At the MACE-MPA-0 (machine-learned potential) level, a neutral Cu-on-Hf antisite in Cu2ZnHfS4 (space group I-4) (32-atom cell, from the pure elements) shows an energy of formation of 3.84 eV.
According to DFT-LDA, an ultrathin sheet of Ge4S2SeTe (space group No. 6) (1 layer) (remark: doubtful: it includes the strain energy of another functional's geometry) has a formation enthalpy of -0.10 eV/atom.
At the r2SCAN meta-GGA level, CsCl-type OsZr shows a volume per atom of 17.5 A^3/atom. Experimentally, it has a volume of 17.37 Å³/atom (diffraction).
At the DFT (PBEsol) level, the WC-type tantalum mononitride (11-20) surface (8.8 Å film) shows a surface energy σ of 3.48 J/m².
At the DFT-LDA level, an ultrathin sheet of HgSe3Sn (space group No. 156) (1 layer) (remark: doubtful) shows a work function of 6.09 eV.
According to DFT (PBEsol), Al3Ga3La2Pd4 (space group No. 191) has an electronic density of states near the Fermi level (within about 0.4 eV) of 0.436 states/eV per atom.
At the DFT (PBE) level, SnBiSbTe4 (space group R3m) (remark: doubtful: the gap is so narrow that the bands may be inverted) shows an electron effective mass of 0.10 m₀.
At the r2SCAN meta-GGA level, disilicon dinitride oxide (Si2N2O) (space group No. 36) shows a compression modulus of 136 GPa.
According to DFT (PBE), the (10-10) surface of mercuric sulfide (HgS) (space group No. 186) (3.7 Å film) has an ionization potential of 5.49 eV. Measurements on HgS (phase not stated) find an ionisation energy of 5.9 eV (photoelectric threshold).
At the DFT (PBE) level, the zinc-blende Sn0.5Ge0.5 (110) surface (8.8 Å film, hydrogen-capped) shows an ionization potential of 4.54 eV.
According to DFT (PBEsol), the Ge3STe2 (010) surface (space group No. 8) (6.1 Å film) has a CBM depth below vacuum of 4.29 eV.
At the PBE+D3(BJ) level, P_{C} in diamond (carbon) (1 in 54) (remark: doubtful) shows a net μ_spin per cell of 0.070 Bohr magnetons and a maximum spin magnetic moment on a single atom of 0.006 Bohr magnetons.